Calculated properties

| Formula | Space group | Method | Result | measured |
|---|---|---|---|---|
| ferruccite (NaBF4) | Cmcm | the RPA on formation and cohesion (on PBEsol's orbitals) | cohesive energy by the RPA 4.57 eV per atom; formation energy by the RPA -3.08 eV per atom | formation enthalpy -1844.7 kJ/mol (298 K) |
| L12 YTl₃ | - | the RPA on formation and cohesion (on PBEsol's orbitals) | cohesive energy by the RPA 2.90 eV per atom; formation energy by the RPA -0.29 eV per atom | - |
| B2 YAl | - | the RPA on formation and cohesion (on PBEsol's orbitals) | cohesive energy by the RPA 4.09 eV per atom; formation energy by the RPA -0.47 eV per atom | - |
| orthorhombic YB₂C | Pbam | the RPA on formation and cohesion (on PBEsol's orbitals) | cohesive energy by the RPA 6.13 eV per atom; formation energy by the RPA -0.63 eV per atom | - |
| Pd6In2B | Fm-3m | the RPA on formation and cohesion (on PBEsol's orbitals) | cohesive energy by the RPA 4.04 eV per atom | - |
| cubic GaSb | - | the RPA on formation and cohesion (on PBEsol's orbitals) | cohesive energy by the RPA 2.90 eV per atom; formation energy by the RPA -0.22 eV per atom | cohesive energy 138.4 kcal/mol, or 3.001 eV per atom (sphalerite, heat of atomization from formation and evaporation heats), formation enthalpy -41.9 kJ/mol |
| orthorhombic Sr₂AuN | Cmcm | the RPA on formation and cohesion (on PBEsol's orbitals) | cohesive energy by the RPA 3.42 eV per atom; formation energy by the RPA -0.66 eV per atom | - |
| Ba2AuAs | R-3m | the RPA on formation and cohesion (on PBEsol's orbitals) | cohesive energy by the RPA 3.42 eV per atom | - |
| tetragonal LiB₃ | P4/mbm | the RPA on formation and cohesion (on PBEsol's orbitals) | cohesive energy by the RPA 4.74 eV per atom; formation energy by the RPA -0.25 eV per atom | - |
| trigonal Li₅Ca₃MnN₆ | P31m | the RPA on formation and cohesion (on PBEsol's orbitals) | cohesive energy by the RPA 3.52 eV per atom | - |
| hexagonal CaZnSi | P6₃/mmc | the RPA on formation and cohesion (on PBEsol's orbitals) | cohesive energy by the RPA 2.75 eV per atom; formation energy by the RPA -0.44 eV per atom | - |
| hexagonal Zr₂TcAl₃ | P6₃/mmc | the RPA on formation and cohesion (on PBEsol's orbitals) | cohesive energy by the RPA 5.30 eV per atom | - |